1. Co2FeGa in Fm-3m, No. 225: DFT (PBEsol) volume 11.2 Å³/atom; vs measured: volume = 11.80 Å³/atom (diffraction)
2. Pd4Co2Si3 in Amm2, No. 38, spins ferromagnetic: DFT (PBEsol) volume 12.8 Å³/atom
3. ordered Mo0.5W0.5S2 in C2/m, No. 12, +0.5% biaxial strain in the (100) plane: PBE+D3(BJ) volume 17.5 Å³/atom
4. TaNbCN in P3m1, -0.75% uniaxial strain along [0001]: PET-MAD-S 1.6 (machine-learned potential) volume 13.6 Å³/atom
5. YSc2N3 in P-3m1, -0.8% uniaxial strain along [1-100]: DFT (PBE) volume 12.5 Å³/atom
6. Ta5NbC6 in C2/m, No. 12, -0.8% uniaxial strain along [100]: DFT (PBEsol) volume 10.9 Å³/atom
7. ZrO2 in P4_2/nmc, No. 137: vdW-DF volume 12.0 Å³/atom; vs measured: volume = 11.16 Å³/atom (diffraction)
8. CoNiSi2 in Pmn2_1, No. 31, -2% biaxial strain in the (100) plane: PET-OMat-S (machine-learned potential) volume 11.9 Å³/atom
9. KAgBrI in R3m, No. 160, at 1.5 GPa: DFT (PBEsol) volume 29.5 Å³/atom
10. ordered Sn0.25Si0.25Ge0.5 in P3m1, No. 156: DFT (PBE) volume 25.8 Å³/atom
11. AlB7P8 in P-6m2, at 4.5 GPa: GFN1-xTB (tight binding) volume 14.9 Å³/atom
12. Mg2C in Fm-3m, No. 225: DFT-LDA volume 13.2 Å³/atom
13. Ni3CoAl6 in P3m1, No. 156: AM05 volume 13.4 Å³/atom
14. Hf3ZrS5Se3 in Cm, No. 8: r²SCAN+D3(BJ) volume 23.6 Å³/atom
15. epsilon-Cu3Sn in Pmmn, -1.5% biaxial strain in the (001) plane: DFT-LDA volume 13.3 Å³/atom; vs measured: unstrained Cu3Sn (Pmmn): volume = 14.05 Å³/atom (diffraction)
16. BaAg2Se2 in I4/mmm, No. 139: DFT (PBEsol) volume 23.8 Å³/atom